Simulation summary

* HfTaSi2CGe3 [No. 8]: DFT-r2SCAN ρ 7.295 g cm⁻³, mean nearest-neighbour distance 2.237 Å, a-axis length 13.23 Å, length of lattice vector b 3.690 Å, lattice parameter c 6.379 Å, cell angle beta (conventional cell) 109.3 deg
* Pt3Ru3GeSi2 [No. 189]: DFT-r2SCAN ρ 13.11 g cm⁻³, mean nearest-neighbour distance 2.410 Å, a-axis length 6.181 Å, lattice parameter c 3.896 Å, average Ru-site bond length (11 nearest neighbors) 2.798 Å
* Zr3WO8 [No. 1]: DFT-r2SCAN ρ 7.087 g cm⁻³, mean nearest-neighbour distance 2.053 Å, a-axis length 5.081 Å, length of lattice vector b 5.162 Å, lattice parameter c 5.317 Å, mean nearest-neighbour (NN) distance of zirconium for a coordination number of 7 2.160 Å
* ScMoN3 [No. 63]: DFT-r2SCAN ρ 5.022 g cm⁻³, mean nearest-neighbour distance 1.921 Å, a-axis length 3.315 Å, length of lattice vector b 12.64 Å, lattice parameter c 5.772 Å, average Sc-site bond length (7 nearest neighbors) 2.291 Å
* Gd2Co2SiGe5 [No. 38]: DFT-PBEsol ρ 8.070 g cm⁻³, mean nearest-neighbour distance 2.402 Å, a-axis length 5.939 Å, length of lattice vector b 5.933 Å, lattice parameter c 9.620 Å, average nearest-neighbor distance for silicon atoms 2.165 Å
* WC-type ZrSe [P-6m2]: DFT-r2SCAN ρ 7.023 g cm⁻³, mean nearest-neighbour distance 2.749 Å, a-axis length 3.580 Å, lattice parameter c 3.626 Å, average Zr-site bond length (6 nearest neighbors) 2.749 Å
* Li2AlRhO4 [No. 10]: DFT-r2SCAN ρ 4.939 g cm⁻³, mean nearest-neighbour distance 1.985 Å, a-axis length 5.034 Å, length of lattice vector b 2.899 Å, lattice parameter c 5.085 Å, cell angle beta (conventional cell) 109.7 deg
* Ti3Pd [No. 139]: DFT-r2SCAN ρ 6.410 g cm⁻³, mean nearest-neighbour distance 2.695 Å, a-axis length 3.811 Å, lattice parameter c 8.919 Å, average Pd-site bond length (12 nearest neighbors) 2.854 Å
* CdMg3O4 [No. 115]: DFT-r2SCAN ρ 4.024 g cm⁻³, mean nearest-neighbour distance 2.004 Å, a-axis length 3.301 Å, lattice parameter c 9.442 Å, average Mg-site bond length (4 nearest neighbors) 1.981 Å
* Sc2GaP [No. 166]: DFT-r2SCAN ρ 3.932 g cm⁻³, mean nearest-neighbour distance 2.668 Å, a-axis length 3.630 Å, lattice parameter c 21.16 Å, average Sc-site bond length (6 nearest neighbors) 2.745 Å
* Ta3NbV2C6 [No. 156]: DFT-r2SCAN ρ 10.72 g cm⁻³, mean nearest-neighbour distance 2.170 Å, a-axis length 3.101 Å, lattice parameter c 15.05 Å, average V-site bond length (6 nearest neighbors) 2.138 Å
* Cd2SrS3 [No. 71]: DFT-HSE06 ρ 5.000 g cm⁻³, mean nearest-neighbour distance 2.722 Å, a-axis length 3.975 Å, length of lattice vector b 5.774 Å, lattice parameter c 11.83 Å, average Cd-site bond length (6 nearest neighbors) 2.786 Å
* Rh3Si [P4/mmm]: DFT-PBEsol ρ 10.65 g cm⁻³, mean nearest-neighbour distance 2.522 Å, a-axis length 2.784 Å, lattice parameter c 6.774 Å, average distance from the Rh site to the atoms in its nearest-neighbour shell 2.710 Å
* CaCuP [No. 194]: DFT-r2SCAN ρ 4.066 g cm⁻³, mean nearest-neighbour distance 2.558 Å, a-axis length 4.011 Å, lattice parameter c 7.892 Å, average Ca-site bond length (12 nearest neighbors) 3.042 Å [experiment: a = 4.055 Å (X-ray diffraction)]
* GdNbO4 [P2/c]: DFT-PBEsol ρ 7.029 g cm⁻³, mean nearest-neighbour distance 1.973 Å, a-axis length 5.136 Å, length of lattice vector b 5.456 Å, lattice parameter c 5.329 Å, cell angle beta (conventional cell) 96.35 deg
* WRuCu2 [No. 63]: DFT-PBEsol ρ 13.13 g cm⁻³, mean nearest-neighbour distance 2.529 Å, a-axis length 5.082 Å, length of lattice vector b 9.346 Å, lattice parameter c 4.389 Å, average Cu-site bond length (12 nearest neighbors) 2.646 Å
* LaScSe2 [No. 160]: DFT-r2SCAN ρ 5.806 g cm⁻³, mean nearest-neighbour distance 2.810 Å, a-axis length 3.984 Å, lattice parameter c 21.34 Å, average La-site bond length (6 nearest neighbors) 3.072 Å
* Zr8Co2NiPd [No. 89]: DFT-r2SCAN ρ 7.494 g cm⁻³, mean nearest-neighbour distance 2.707 Å, a-axis length 6.444 Å, lattice parameter c 5.404 Å, mean nearest-neighbour (NN) distance of nickel for a coordination number of 10 2.709 Å, mean nearest-neighbour (NN) distance of palladium for a coordination number of 10 2.785 Å
* RuRh2 [No. 164]: DFT-r2SCAN ρ 12.44 g cm⁻³, mean nearest-neighbour distance 2.653 Å, a-axis length 2.682 Å, lattice parameter c 6.574 Å, average Ru-site bond length (12 nearest neighbors) 2.668 Å
* CsCu [No. 221]: DFT-r2SCAN ρ 4.091 g cm⁻³, mean nearest-neighbour distance 3.728 Å, a-axis length 4.304 Å, average Cu-site bond length (8 nearest neighbors) 3.728 Å
* V3GeS8 [No. 71]: DFT-r2SCAN ρ 3.595 g cm⁻³, mean nearest-neighbour distance 2.327 Å, a-axis length 6.966 Å, length of lattice vector b 7.920 Å, lattice parameter c 8.070 Å, mean nearest-neighbour (NN) distance of vanadium for a coordination number of 6 2.359 Å
* TaTiN2 [No. 36]: DFT-r2SCAN ρ 10.41 g cm⁻³, mean nearest-neighbour distance 2.176 Å, a-axis length 5.566 Å, length of lattice vector b 5.827 Å, lattice parameter c 5.052 Å, average Ti-site bond length (6 nearest neighbors) 2.185 Å
* MgAl2B2O7 [R32]: DFT-r2SCAN ρ 2.492 g cm⁻³, mean nearest-neighbour distance 1.514 Å, a-axis length 4.643 Å, lattice parameter c 22.68 Å, average Mg-site bond length (6 nearest neighbors) 2.146 Å
* Ti2IrSi2 [No. 71]: DFT-r2SCAN ρ 7.757 g cm⁻³, mean nearest-neighbour distance 2.461 Å, a-axis length 3.751 Å, length of lattice vector b 5.126 Å, lattice parameter c 7.662 Å, average Ir-site bond length (4 nearest neighbors) 2.350 Å
* Zn3Si [No. 25]: DFT-PBEsol ρ 6.319 g cm⁻³, mean nearest-neighbour distance 2.613 Å, a-axis length 2.801 Å, length of lattice vector b 4.757 Å, lattice parameter c 4.422 Å, average Zn-site bond length (12 nearest neighbors) 2.760 Å
* Al3GaSnAs2Se [Cm]: DFT-HSE06 ρ 4.150 g cm⁻³, mean nearest-neighbour distance 2.502 Å, a-axis length 8.231 Å, length of lattice vector b 8.234 Å, lattice parameter c 7.149 Å, cell angle beta (conventional cell) 124.6 deg
* SrPtH2 [R-3m]: DFT-HSE06 (remark: doubtful: two programs disagree under PBEsol) ρ 6.958 g cm⁻³
* RuAl [No. 123]: DFT-r2SCAN ρ 8.011 g cm⁻³, mean nearest-neighbour distance 2.583 Å, a-axis length 2.980 Å, lattice parameter c 2.989 Å, average Ru-site bond length (12 nearest neighbors) 2.716 Å [experiment: RuAl (CsCl type (B2), Pm-3m): density 7.87 g/cm³ (theoretical density)]
* Y2AuCu [No. 38]: DFT-r2SCAN ρ 7.985 g cm⁻³, mean nearest-neighbour distance 2.905 Å, a-axis length 4.547 Å, length of lattice vector b 3.751 Å, lattice parameter c 10.69 Å, average Y-site bond length (7 nearest neighbors) 3.009 Å
* K2NiF4-type Ba2PbO4: DFT-r2SCAN ρ 7.293 g cm⁻³, mean nearest-neighbour distance 2.275 Å, a-axis length 4.328 Å, lattice parameter c 13.27 Å, average Pb-site bond length (6 nearest neighbors) 2.162 Å [experiment: density 7.34 g/cm³ (tetragonal), a = 4.296, c = 13.3 Å (K2NiF4 type)]
* RbKHgP [No. 186]: DFT-PBEsol ρ 4.879 g cm⁻³, mean nearest-neighbour distance 3.169 Å, a-axis length 5.107 Å, lattice parameter c 10.73 Å, average Hg-site bond length (3 nearest neighbors) 2.958 Å
* Al2STe2 [No. 44]: DFT-r2SCAN ρ 3.821 g cm⁻³, mean nearest-neighbour distance 2.379 Å, a-axis length 4.148 Å, length of lattice vector b 12.06 Å, lattice parameter c 5.925 Å, average distance from the Al site to the atoms in its nearest-neighbour shell 2.199 Å